Computed values

| compound | symmetry | case | functional | V/N [A^3/atom] | lab value |
|---|---|---|---|---|---|
| orthorhombic As2In4NSb | Pmm2, no. 25 | - | PET-OMAD-S (machine-learned potential) | 25.8 | - |
| tetragonal AuFe2Ga | P4/mmm, no. 123 | - | revPBE | 14.4 | - |
| orthorhombic In3Ni2Pd | Cmmm, no. 65 | under biaxial strain of +3% in the (001) plane | DFT (r2SCAN) | 18.9 | - |
| TiMoS4 | P-6m2 | - | PBE+D3(BJ) | 17.7 | - |
| orthorhombic BaCCo2N | Fmmm, no. 69 | under biaxial strain of +1.5% in the (001) plane | DFT (PBEsol) | 16.9 | - |
| monoclinic K2Se5Sn2 | C2/c, no. 15 | - | SCAN | 30.4 | - |
| trigonal ClNSn | P3m1, no. 156 | -3% uniaxial strain parallel to [1-100] | PET-OMAD-S+D3(BJ) (machine-learned potential) | 17.3 | - |
| cubic O6Sr2WZn | Fm-3m, no. 225 | at a pressure of 4 GPa | rev-vdW-DF2 | 12.4 | O6Sr2WZn (Fm-3m) at ambient pressure: volume = 12.59 Å³/atom (diffraction) |
| tetragonal AlCoRuSn | P4mm, no. 99 | under biaxial strain of -1% in the (001) plane | DFT (PBEsol) | 13.7 | - |
| rhombohedral AlO6ScY2 | R3, no. 146 | - | SevenNet-l3i5 (machine-learned potential) | 12.4 | - |
| rhombohedral Pd4Y3 | R-3, no. 148 | +1.5% uniaxial strain parallel to [0001] | MEAM (force field) | 20.4 | - |
| NaSn | P4/mmm | - | PET-MAD-S 1.6 (machine-learned potential) | 25.7 | NaSn (I41/acd): volume = 29.73 Å³/atom (diffraction) |
| hexagonal close-packed Pd | - | under biaxial strain of +2% in the (10-10) plane | EAM (force field) | 15.1 | unstrained Pd (Fm-3m): volume = 14.75 Å³/atom (diffraction) |
| hexagonal Mn5Si3 | - | - | DFT (PBE) | 12.4 | volume = 12.44 Å³/atom (diffraction) |
| tetragonal AlFeLa2O6 | I4/m, no. 87 | under biaxial strain of +1.5% in the (110) plane | MACE-MPA-0 (machine-learned potential) | 12.0 | - |
| rhombohedral Al4As3P | R3m, no. 160 | under biaxial strain of +3% in the (0001) plane | GFN1-xTB (tight binding) | 22.5 | - |
| tetragonal CoRuSi4 | P4/mmm, no. 123 | - | MACE-MPA-0 (machine-learned potential) | 13.9 | - |
| hexagonal HfNi6Zr | P-6m2, no. 187 | under biaxial strain of -0.5% in the (10-10) plane | DFT (PBEsol) | 12.4 | - |
| tetragonal MgO6Sn5 | P4mm, no. 99 | under biaxial strain of -0.75% in the (001) plane | CHGNet 0.3.0+D3(BJ) (machine-learned potential) | 16.5 | - |
| ScB5N6 | R32 | at 1.5 GPa | PET-MAD-S 1.6+D3(BJ) (machine-learned potential) | 9.3 | - |
| CsH2PO4 | P21/m | -1.5% biaxial strain in the (001) plane | PET-MAD-S 1.6 (machine-learned potential) | 14.2 | unstrained CsH2PO4 (P21/m): volume = 14.67 Å³/atom (diffraction) |
| Cd4Se3S | Pm-3m | - | DFT (PBE) | 22.8 | - |
| tetragonal EuNb2O6 | P4/mmm, no. 123 | - | DFT (PBEsol) | 13.5 | - |
| rhombohedral AlInSb2 | R3m, no. 160 | - | PET-MAD-S 1.6 (machine-learned potential) | 32.1 | - |
| orthorhombic CrN2W | Pmm2, no. 25 | -1% uniaxial strain parallel to [010] | DFT (PBE) | 9.3 | - |
| goethite (FeHO2) | Pnma, no. 62 | under biaxial strain of +3% in the (010) plane | DFT (PBE) | 9.2 | unstrained FeHO2 (Pnma): volume = 8.63 Å³/atom (273 K, diffraction) |
| Co4NiSi10 | I4/m | - | MACE-MPA-0 (machine-learned potential) | 13.0 | - |
| trigonal AlGa3In2Sb6 | P3m1, no. 156 | - | DFT (r2SCAN) | 31.1 | - |
| In3PAs2 | Cmc21 | - | GFN1-xTB (tight binding) | 27.5 | - |
| rhombohedral CoCu2Ni2 | R3m, no. 160 | - | MACE-MPA-0 (machine-learned potential) | 11.3 | - |
| tetragonal N5Ti3Zr2 | I4/mmm, no. 139 | - | DFT (PBEsol) | 10.4 | - |
| hcp Cu | - | +3% uniaxial strain parallel to [11-20] | DFT (PBE) | 12.1 | unstrained Cu (Fm-3m): volume = 11.79 Å³/atom (293 K, diffraction) |